Ho₅Fe₂C₇ (Cmmm) by GGA-PBE -> mean atomic volume 13.4 Å³ per atom
Ba₂CoZnN (P4/mmm) by rev-vdW-DF2 -> mean atomic volume 23.3 Å³ per atom
FeCo₂Ge (P4/mmm), +1.6% (001) biaxial strain by GGA-PBEsol -> mean atomic volume 11.4 Å³ per atom
Ta2VWN4 (P3m1), -3.6% biaxial strain in the (0001) plane by GGA-PBEsol -> mean atomic volume 9.4 Å³ per atom
lithium gallate (P6₃/mmc) by r²SCAN -> mean atomic volume 10.8 Å³ per atom; vs measured: LiGaO2 (Pna21): volume = 10.75 Å³/atom (diffraction)
Li₂SiSO₆ (R3) by mBEEF -> mean atomic volume 8.3 Å³ per atom
Cs₂RbIrO₆ (Fm3̄m) by DFT-LDA -> mean atomic volume 17.8 Å³ per atom
Zr4TaN4 (I4/m), +3% biaxial strain in the (001) plane by BEEF-vdW -> mean atomic volume 13.7 Å³ per atom
Ge₂SnTe₄ (C2/m), -2.4% (001) biaxial strain by PET-MAD-S 1.6 (machine-learned potential) -> mean atomic volume 29.9 Å³ per atom
Ga₆AlSb₆As (R3m), P = 2 GPa by r²SCAN -> mean atomic volume 27.2 Å³ per atom
Fe₃Sn₄ (C2/m), P = 3 GPa by r²SCAN -> mean atomic volume 18.4 Å³ per atom
Zn₂SnGeAsSb₃ (P1), P = 0.5 GPa by GGA-PBEsol -> mean atomic volume 27.8 Å³ per atom
Mn₅Au (Cmmm) by MACE-MPA-0 (machine-learned potential) -> mean atomic volume 12.9 Å³ per atom
AgNiS₂ (P6₃/mmc) by r²SCAN -> mean atomic volume 17.5 Å³ per atom
Hf2Pt2GaBi (Pmm2) by r²SCAN -> mean atomic volume 20.9 Å³ per atom
C₆H₁₆ClIN₂Zn (C2/c) by r2SCAN+D3(BJ) -> mean atomic volume 10.6 Å³ per atom; vs measured: volume = 10.90 Å³/atom (100 K, diffraction)
Y3Sb2Se (Immm) by HSE12s+SOC -> mean atomic volume 27.7 Å³ per atom
C₁₇H₂₂B₁₀ (P1̄), P = 1.5 GPa by rVV10 -> mean atomic volume 8.3 Å³ per atom; vs measured: C17H22B10 (P-1) at ambient pressure: volume = 9.63 Å³/atom (293 K, diffraction)
Mn₆BSi₂ (P6̄2m), spin-unpolarized by SCAN -> mean atomic volume 10.0 Å³ per atom
Ni6SiGe (P4/mmm) by r²SCAN -> mean atomic volume 10.7 Å³ per atom
GdF3 (P63/m) by r²SCAN -> mean atomic volume 14.1 Å³ per atom
L12 FePd₃, ε_[110] = -0.8%, uniaxial by PET-OMat-S (machine-learned potential) -> mean atomic volume 14.6 Å³ per atom
Pd₂AuMg (P4₂/mmc), ε_[110] = +1.5%, uniaxial by PET-MAD-S 1.6 (machine-learned potential) -> mean atomic volume 16.1 Å³ per atom
Ti₅TaRu₆ (Cmmm), -3% (100) biaxial strain by GGA-PBEsol -> mean atomic volume 13.8 Å³ per atom
ordered NaBr₀.₅I₀.₅ (R3̄m), ordered, space group P2/m, 50% unlike pairs by GGA-PBEsol -> mean atomic volume 29.2 Å³ per atom
A15 Ti₃Ir by r²SCAN -> mean atomic volume 15.6 Å³ per atom; vs measured: volume = 15.64 Å³/atom (diffraction)
PbZrSi₂O₇ (C2) by GGA-PBEsol -> mean atomic volume 13.0 Å³ per atom
Be₂Cd₃Se₄Te (Imm2) by GGA-PBEsol -> mean atomic volume 24.4 Å³ per atom
trivanadium silicide (I4̄2m) by HSE -> mean atomic volume 13.0 Å³ per atom; vs measured: V3Si (Pm-3n): volume = 13.24 Å³/atom (diffraction)
Zr₃S₂Se₂Te₂ (P3m1), ordered, space group P3m1, 16% unlike pairs by rev-vdW-DF2 -> mean atomic volume 26.1 Å³ per atom
Ba₆Zn₂HgIn₃ (Immm) by HSE -> mean atomic volume 37.6 Å³ per atom
C₄H₁₀N₂O₄ (P2₁2₁2₁) by DFT-LDA -> mean atomic volume 7.2 Å³ per atom; vs measured: volume = 8.11 Å³/atom (diffraction)